{"formula": "Rb2OsAs2", "sg": "Ibam, #72", "xc": "r2SCAN", "average volume per atom [Å³ per atom]": 31.9}
{"formula": "Ca7YIr2", "sg": "Cm, #8", "xc": "PBE", "formation energy per atom [eV per atom]": -0.28}
{"formula": "GdNi4P2", "sg": "P42/mnm, #136", "xc": "r2SCAN", "formation energy per atom [eV per atom]": -0.83}
{"formula": "Ba4PdH2F6", "sg": "I4/mmm, #139", "xc": "r2SCAN", "mass per unit volume [g/cm^3]": 5.13, "energy relative to competing phases [meV/atom]": 15, "cohesive energy [eV per atom]": 4.77}
{"formula": "HgAu2Se2", "sg": "C2/c, #15", "xc": "HSE06", "average volume per atom [Å³ per atom]": 37.9}
{"formula": "α-Na3SbS4", "xc": "r2SCAN+rVV10", "formation energy per atom [eV per atom]": -0.94}
{"formula": "MnAs2", "sg": "I4/mcm, #140", "xc": "r2SCAN", "average volume per atom [Å³ per atom]": 17.1}
{"formula": "Na2BeP", "sg": "P4/nmm", "xc": "r2SCAN", "average volume per atom [Å³ per atom]": 20.4}
{"formula": "Ba2NBr", "sg": "R-3m, #166", "xc": "HSEsol", "formation energy per atom [eV per atom]": -1.36}
{"formula": "ThRh3CdS2", "sg": "R-3m, #166", "xc": "PBE", "mass per unit volume [g/cm^3]": 8.87, "energy relative to competing phases [meV/atom]": 100, "cohesive energy [eV per atom]": 5.13, "N(E_F) [per eV per atom]": 0.39}
{"formula": "ordered Mg0.5Cd0.5S", "sg": "Pmc21, #26", "xc": "HSEsol", "average volume per atom [Å³ per atom]": 23.4}
{"formula": "U2CuGa3", "sg": "Pmm2, #25", "xc": "r2SCAN", "average volume per atom [Å³ per atom]": 18.5}
{"formula": "CsRbPd2F6", "sg": "I422", "case": "no spin", "xc": "r2SCAN+rVV10", "mass per unit volume [g/cm^3]": 5.63, "cohesive energy [eV per atom]": 3.69, "N(E_F) [per eV per atom]": 0.098}
{"formula": "Rb2KIrO6", "sg": "C2/m", "xc": "r2SCAN", "mass per unit volume [g/cm^3]": 4.79, "cohesive energy [eV per atom]": 3.76}
{"formula": "KC4N3", "sg": "R-3c, #167", "xc": "r2SCAN", "mass per unit volume [g/cm^3]": 1.62, "energy relative to competing phases [meV/atom]": 284, "cohesive energy [eV per atom]": 5.62}
{"formula": "Th2NiC3", "sg": "Immm, #71", "xc": "r2SCAN", "bulk modulus B [GPa]": 167}
{"formula": "Gd(NH2)3", "sg": "P63/m, #176", "xc": "r2SCAN+rVV10", "remark": "the magnetic order is undecided", "highest magnetic moment on any atom [Bohr magnetons]": 6.93, "J_s [T]": 1.05, "min(E_non-FM) − E_FM [meV per magnetic atom]": 0.0}
{"formula": "Li6Ni13Si6O32", "sg": "P-1", "xc": "r2SCAN+U", "average volume per atom [Å³ per atom]": 8.9}
{"formula": "fluoborite (Mg3(BO3)F3)", "xc": "PBE", "calculated lowest direct bandgap [eV]": 5.44}
{"formula": "Li2BaPbO4", "sg": "C2/m", "xc": "r2SCAN", "first-stage gravimetric O2 release capacity [%]": 1.5}
{"formula": "MgZr2Br6", "sg": "P-3m1, #164", "xc": "r2SCAN+rVV10", "average volume per atom [Å³ per atom]": 25.2}
{"formula": "wurtzite-derived Zn2SbN3", "sg": "Cmc21, #36", "xc": "PBE", "calculated lowest direct bandgap [eV]": 0.21, "experiment": "Zn2SbN3 (alloy, P63mc): band gap 1.55 eV (film, 4.25 K, near-band-edge photoluminescence)"}
{"formula": "Mn2Co3IrSi2", "sg": "P-4m2, #115", "xc": "r2SCAN", "mass per unit volume [g/cm^3]": 9.55, "cohesive energy [eV per atom]": 5.16, "N(E_F) [per eV per atom]": 0.249}
{"formula": "K2CdSnS4", "sg": "I-42m", "xc": "HSEsol", "formation energy per atom [eV per atom]": -0.96}